Simulation summary

compound; space group; case; method; result; lab value
Rh8Cu; I4/mmm; pressurized to 4 GPa; DFT-LDA; electronic density of states near the Fermi level (within about 0.2 eV) 1.658 states/eV per atom; -
BC8 elemental silicon; -; uniaxial strain ε = +1.2% along [001]; GFN1-xTB (tight binding); mean atomic volume 20.3 Å3/atom; unstrained Si (Ia-3): volume 18.26 Å³/atom (diffraction)
AgBSe2; C2/c; -; v2-sregTM; theoretical bandgap 1.10 eV; -
C16H10CdN4O2; P-1; -; r2SCAN+D3(BJ); mean atomic volume 10.0 Å3/atom; -